Measurements on SrCO3 (Pnma) find a formation enthalpy of -1218.4 kJ/mol, or -2.5255 eV/atom (298 K). Calculations on aragonite-type strontium carbonate with MACE-MPA-0 (machine-learned potential) yield an energy of formation of -2.5 eV/atom. With PET-OMAD-S (machine-learned potential), we obtain for ordered W0.375Mo0.625 (Pmmm) an energy of formation of 0.0 eV/atom. With r2SCAN meta-GGA, we obtain for Li2FCl (P3m1) an energy of formation of -2.5 eV/atom. Calculations on Li4SiGeO6 (Cm) with DFT (PBE) yield an energy of formation of -2.2 eV/atom. With r2SCAN meta-GGA, we obtain for InB2AlP4 (Amm2) an energy of formation of -0.2 eV/atom. When MnS (cubic) is measured, the formation enthalpy is -214.2 kJ/mol (298 K). Calculations on MnS (manganous sulfide) (Fm-3m) with DFT (PBEsol) (remark: not the ground state; doubtful) yield an energy of formation of -0.5 eV/atom. Calculations on Al6As2PSb3 (Pmm2) with DFT (PBEsol) yield an energy of formation of -0.3 eV/atom. With PBE+D3(BJ), we obtain for ordered AlP0.8As0.2 (Imm2) (remark: doubtful: it includes the strain energy of another functional's geometry) an energy of formation of -0.5 eV/atom. In the lab, AuSe (C2/m) shows a formation enthalpy of -8.36 kJ/mol (with 3–5% of the gold replaced by silver, at 298 K, by solid-state galvanic cells). With PET-OMAD-S (machine-learned potential), we obtain for AuSe (gold monoselenide) (C2/m) (remark: doubtful: it relaxed to a cell whose proportions differ from the given one's by over 8%) an energy of formation of 0.0 eV/atom. Calculations on Ge4STe2Se (Pm) with r²SCAN+rVV10 yield an energy of formation of -0.1 eV/atom. In experiments on NbCo3 (phase not stated), the formation enthalpy is -14.1 kcal/mol (298 K). Calculations on NbCo3 (P63/mmc) with SevenNet-0 (machine-learned potential) yield an energy of formation of -0.2 eV/atom. With PBE+D2, we obtain for MgInAl2Si2 (Pmn21) (remark: doubtful: it includes the strain energy of another functional's geometry) an energy of formation of 0.1 eV/atom. Calculations on a freestanding sheet of HfSn2S5Se with PET-OMat-S (machine-learned potential) yield an energy of formation of -0.7 eV/atom. Calculations on Mo2Cr2CN3 (P3m1) with DFT (PBE) yield an energy of formation of -0.4 eV/atom. As measured, NiO (Fm-3m) has a formation enthalpy of -239.7 kJ/mol (298 K, Kubaschewski thermochemical tables). With DFT (PBEsol), we obtain for rock-salt nickelous oxide (remark: doubtful) an energy of formation of -0.5 eV/atom. With PET-OMat-S (machine-learned potential), we obtain for In4GaSbAs4 (Imm2) an energy of formation of -0.2 eV/atom. With PET-OMat-S (machine-learned potential), we obtain for HfTiS2Se2 (P2/m) (remark: doubtful: it includes the strain energy of another functional's geometry) an energy of formation of -1.3 eV/atom. With AM05, we obtain for ZrHf2SiO8 (Pmmm) an energy of formation of -3.1 eV/atom. In experiments on SiO2 (α quartz, P3121), the formation enthalpy is -911 kJ/mol (298.15 K). With DFT (PBEsol), we obtain for SiO2 (silicon(IV) oxide) (I-4) (remark: doubtful: it includes the strain energy of another functional's geometry) an energy of formation of -2.9 eV/atom. With DFT-LDA, we obtain for HfZr2C3 (Immm) (remark: doubtful: it includes the strain energy of another functional's geometry) an energy of formation of -1.0 eV/atom. With DFT (PBEsol), we obtain for NbW2 (I4/mmm) (remark: doubtful: it includes the strain energy of another functional's geometry) an energy of formation of -0.1 eV/atom. Calculations on ordered Cd0.5Zn0.5O (R3m) with PW91 (remark: doubtful: it includes the strain energy of another functional's geometry) yield an energy of formation of -1.2 eV/atom. With DFT-LDA, we obtain for a freestanding sheet of SnBiSbTe4 (C2/m) (layer number N = 1) (remark: doubtful: it includes the strain energy of another functional's geometry) an energy of formation of -0.1 eV/atom. Calculations on ZrPtSi2 (Pmn21) with r2SCAN meta-GGA yield an energy of formation of -0.7 eV/atom.